compound & space group & case & theory & remark & result & measured \\
\hline
L12 Ag$_3$Au & Pm-3m, No. 221 & (1 1 1) surface, 4.7 Å film & LDA (VWN) & doubtful: it includes the strain energy of another functional's geometry & surface energy 1.2 J/m2 & - \\
Ca6Pb2NSe & Fm-3m & P substituting for Se, 1 in 4 & PBEsol & - & substitution energy 1.7 eV & - \\
TiNiCuZn & P4mm & Fe substituting for Ni, 25% Fe & PBE & - & lattice constant a 3.012 Å; lattice constant c 5.914 Å; mean distance from the doped site to its 14 nearest neighbours 2.743 Å; change in volume per atom -0.724 % & - \\
PtSnSe$_4$ & - & free-standing 2D crystal & PBE & - & electron affinity 4.6 eV & - \\
orthorhombic MgSiN2 & Pna21 & (100) surface, 5.3 Å film & PBE0@PBE & - & calculated smallest direct gap 4.264 eV & MgSiN2 (Pna21): smallest direct gap 6.35 eV (film, optical transmittance) \\
ordered Hg$_{0.5}$Zn$_{0.5}$Se$_{0.5}$Te$_{0.5}$ & P3m1, No. 156 & (11-20) surface, 8.6 Å film & r2SCAN & - & ionization energy 5.7 eV & - \\
MoW$_2$TaS$_8$ & Pmm2, No. 25 & Ga$_\text{W}$ (site 1 of 2), 1 in 4 & PBE & - & density of states within about 0.4 eV of the Fermi level 0.244 states/eV per atom & - \\
B32 ZnLi & - & Cd$_\text{Zn}$, 1 in 16 & PBE & - & lattice constant a 6.201 Å; mean distance from the doped site to its 8 nearest neighbours 2.762 Å; change in volume per atom 1.829 % & - \\
AlNiO$_3$ & R-3, No. 148 & - & PBEsol & - & net magnetic moment 0.2 μB/atom & - \\
AgO & P4$_2$/mmc, No. 131 & - & r2SCAN & - & density of states within about 0.4 eV of the Fermi level 0.487 states/eV per atom & - \\
Sn$_2$Ge$_2$HfSi$_3$O$_{16}$ & Pmm2, No. 25 & - & PBEsol & - & mean distance from Hf to its 6 nearest neighbours 2.027 Å & - \\
CrKS$_2$ & R-3m, No. 166 & (11-20) surface, 7.2 Å film & LDA & - & largest spin moment on one atom 3.381 μB & - \\
TiHfCSi & Pmc2$_1$, No. 26 & (0 1 0) surface, 9.6 Å film & LDA & - & density of states within about 0.2 eV of the Fermi level 0.499 states/eV per atom & - \\
Ta2NbN3 & P-62m & Sb substituting for Nb, 1 in 6 & PBEsol & - & substitution energy 6.7 eV & - \\
PdSeS & P2$_1$/c, No. 14 & (0 0 1) surface, 5.8 Å film & PBEsol & - & electron affinity 4.7 eV & - \\
alpha-AlCaF$_5$ & - & V$_\text{F}^{×}$ (site 1 of 3), 28-atom cell & optB88-vdW & - & net spin moment of the cell 1 μB; largest spin moment on one atom 0.469 μB & - \\
ordered BiSI$_{0.25}$Cl$_{0.75}$ & Pm, No. 6 & - & PBE+D3(BJ) & - & formation energy -0.8 eV/atom & - \\
hcp Co & P6$_3$/mmc, No. 194 & (0001) surface, 8.0 Å film & PBE & - & net magnetic moment 1.7 μB/atom & - \\
CdCl$_2$ & - & free-standing 2D crystal & PBE+D3(BJ) & - & electron affinity 4.0 eV & - \\
ordered In$_{0.75}$Ga$_{0.25}$Se$_{0.5}$S$_{0.5}$ & P3m1, No. 156 & V$_\text{Se}^{×}$ (site 2 of 2), under +1.5% of biaxial strain in the (0001) plane, 32-atom cell & HSE06@PBE & - & calculated widest gap near the Fermi level 0.885 eV; calculated gap between filled and empty levels 0.885 eV & - \\
WHfO$_4$ & P2$_1$/c, No. 14 & (0 0 1) surface, 10.2 Å film & PBE & - & ionization energy 3.7 eV & - \\
Al$_6$NiPt$_3$ & P3m1, No. 156 & Cu$_\text{Pt}$ (site 2 of 3), 1 in 9 & PBEsol & - & lattice constant a 4.156 Å; lattice constant c 10.18 Å; mean distance from the doped site to its 11 nearest neighbours 2.663 Å; change in volume per atom -0.554 % & - \\
hexagonal close-packed Na & - & (0001) surface, 6.2 Å film & PBEsol & doubtful & mean distance to the nearest neighbour 3.657 Å; shortest distance between two atoms 3.657 Å & - \\
Pt$_2$NiCoHf$_2$Si$_4$ & Cm, No. 8 & - & PBEsol & - & volume 14 Å³/atom & - \\
InP & - & (110) film, about 8 Å thick, with As for the outermost P & PBEsol & - & mean distance to the nearest neighbour 2.540 Å; height between the outermost atoms 7.024 Å; distance from a replaced site to the nearest atom of the rest of the film 2.590 Å & - \\
1T-NiTe$_2$ & P-3m1, No. 164 & (10-10) surface, 13.3 Å film & PBE & - & mean distance to the nearest neighbour 2.559 Å; distance between the film's outermost nuclei 12.10 Å; shortest distance between two atoms 2.540 Å & - \\
γ-InSe & R3m & As substituting for Se (site 1 of 2), 1 in 14 & LDA & doubtful: it includes the strain energy of another functional's geometry & substitution energy 1.4 eV & - \\
RuHfTi$_4$C$_2$N$_4$ & C2, No. 5 & - & r2SCAN & - & formation energy -1.3 eV/atom & - \\
trigonal Te & P3121 & (0001) surface, 10.0 Å film & revTPSS & - & surface energy 0.4 J/m2 & - \\
ordered Ba$_{0.5}$Sr$_{0.5}$NbO$_3$ & P4/mmm, No. 123 & Sr$_\text{i}^{×}$, 30-atom cell, from the pure elements & PBE & doubtful & formation energy 7.1 eV & - \\
Fe3MnPtNi & P4mm & (110) surface, 7.2 Å film & SevenNet-0 (machine-learned potential) & - & surface energy 1.6 J/m2 & - \\
ordered InP$_{0.2}$As$_{0.6}$Sb$_{0.2}$ & Cm, No. 8 & V$_\text{In}^{×}$ (site 4 of 5), 30-atom cell, from the pure elements & PBEsol & doubtful & formation energy 2.7 eV & - \\